DFT results

Cu3MnNi2Pd2 [P4mm] was studied in PBEsol+SOC, where its net spin moment equals 0.5 μ_B/atom. Within HSE06, Ti2Cu3Al [Cmmm] is found to have a net spin moment of 0.3 μ_B/atom. Within HISS, BiCuFe [P4/nmm] (+0.8% uniaxial strain along [001]) is found to have a net spin moment of 0.9 μ_B/atom. Within r2SCAN, CoTl2 [Fddd] is found to have a net spin moment of 0.5 μ_B/atom. Within r2SCAN+rVV10, MnCoSe2 [P-4m2] (remark: doubtful: it relaxed to a cell whose proportions differ from the given one's by over 8%) is found to have a net spin moment of 1.8 μ_B/atom. L10 CoPt [P4/mmm] (-0.5% uniaxial strain along [001]) was studied in PBEsol, where its net spin moment equals 1.1 μ_B/atom. In the lab, unstrained CoPt (P4/mmm) shows a net moment of 1.2 μB/atom. Fe3MnNi3Pt [Cm] (+3.6% shear strain between [010] and [001]) was studied in HSE06 (remark: not the ground state), where its net spin moment equals 2.0 μ_B/atom. MnPd [P4/mmm] (at 6 GPa) was studied in PBEsol+SOC (remark: not the ground state), where its net spin moment equals 2.1 μ_B/atom. Within PBEsol, Au2CoTa3Zn6 [Cmmm] (remark: not the ground state) is found to have a net spin moment of 0.1 μ_B/atom. IrO6SnSr2 [C2/m] was studied in BEEF-vdW, where its net spin moment equals 0.1 μ_B/atom. Within AM05, BrCoLaNb2O7 [P4/mmm] (+0.75% biaxial strain in the (001) plane) is found to have a net spin moment of 0.3 μ_B/atom. CoCu3 [Pm-3m] (spins up-up-down-down) was studied in AM05, where its net spin moment equals 0.0 μ_B/atom. CsMnO4Rb2 [I-42m] was studied in PBEsol, where its net spin moment equals 0.2 μ_B/atom. B2CaFe2 [I4/mmm] was studied in PBEsol+SOC, where its net spin moment equals 0.0 μ_B/atom. FeGe2Mn [P4/mmm] (-2.25% biaxial strain in the (100) plane) was studied in PBEsol+SOC, where its net spin moment equals 0.2 μ_B/atom. Ni8Si [I4/mmm] was studied in PBEsol+SOC, where its net spin moment equals 0.3 μ_B/atom.